formula	symmetry	case	functional	remark	V/N [Å³/atom]	measured
VCu3	I4/mmm	-	HSE03	-	12.2	-
V3Zn6Al2Ga	C2/m	at 2 GPa	r2SCAN	-	13.5	-
TaNi	P21/m	-	PBEsol	-	13.9	-
InBr	Cmcm	-	SevenNet-l3i5 (machine-learned potential)	-	34.4	volume 32.67 Å³/atom (diffraction)
B1 HfN	-	-2.4% uniaxial strain along [111]	PET-MAD-S 1.6 (machine-learned potential)	-	11.5	unstrained HfN (Fm-3m): volume 11.53 Å³/atom (diffraction)
Y2CN2O2	P-3m1	-	PBEsol	-	13.7	-
Ti6O	P-31m	+3.6% uniaxial strain along [0001]	GFN1-xTB (tight binding)	-	16.0	unstrained Ti6O (P-31m): volume 15.43 Å³/atom (diffraction)
PdPtF6	R-3	-0.5% uniaxial strain along [0001]	HSE06	doubtful: it relaxed to a cell whose proportions differ from the given one's by over 8%	14.7	unstrained PdPtF6 (R-3): volume 13.11 Å³/atom (diffraction)
AgAl4Si	R-3m	-	PET-OMat-S (machine-learned potential)	-	18.5	-
NiCuAl2	P3m1	-	SevenNet-l3i5 (machine-learned potential)	-	13.5	-
Hf5C	R-3m	-	rVV10	-	19.8	-
Mg3Hg2Se3Te2	Cm	-	r2SCAN	-	30.0	-
Y2Se3	Fddd	-	SOGGA11	-	30.1	-
BaIBr	Pnma	-	r2SCAN	-	37.9	-
K2NaAsBr2Cl4	I4/mmm	-	r2SCAN	-	29.2	-
Au3Cu	I4/mmm	-	r2SCAN+SOC	-	16.0	Au3Cu (Pm-3m): volume 15.58 Å³/atom (diffraction)
Mg4IrPtIn2	P-6m2	-	PBEsol	-	19.2	-
In5N2PSbAs	Cm	-	r2SCAN	-	22.9	-
CaSbN	P21/m	-	PET-OMAD-S (machine-learned potential)	-	20.1	-
ordered Sb2S2.5Te0.5	C2/m	-	HSE06	-	34.6	-
HfTeSe4	C2/m	-	HSE06+D3(BJ)	-	24.9	-
Cs2AcLaTeS3	Pm	-	r2SCAN	-	36.8	-
RbCl2F	P4/mmm	-0.5% uniaxial strain along [100]	vdW-DF-C09	-	25.7	-
Al3GaN2As2	Cmm2	-	PET-OMat-S (machine-learned potential)	-	16.3	-